Compound; Symmetry; Functional; Result; expt.
ferric selenite; P6_3/m; vdW-DF3-opt2; μ_spin(Fe) 3.61 μB; -
La4FeSb2Se10; Pbcm; PBE+U; μ_spin(Fe) 3.36 μB; -
schreibersite (triiron phosphide); -; vdW-DF3-opt2; μ_spin(Fe) 2.12 μB; ordered moment = 2.12 μB (for Fe, neutron diffraction)
FeTe2O5Br; P21/c; HSEsol; μ_spin(Fe) 3.94 μB; ordered moment = 4.02 μB (single crystal, for Fe, amplitude of incommensurate modulated moment, combined 1.8 K and 5 K data, neutron diffraction)
Fe2VSn; Fm-3m; r2SCAN+D3; "μ_spin(Fe) 2.14 μB; μ_spin(V) 0.00 μB"; -
L12 FeNi3; -; r2SCAN+D4; "μ_spin(Fe) 3.18 μB; μ_spin(Ni) 0.80 μB"; ordered moment = 2.99 μB (Cu3Au type, for Fe, ordered state), ordered moment = 0.62 μB (Cu3Au type, for Ni, ordered, neutron diffraction)
LaFe4Sb12; Im-3; PBE+D3; μ_spin(Fe) 0.29 μB; -
B20 iron monosilicide; -; vdW-DF3-opt2; μ_spin(Fe) 0.00 μB; -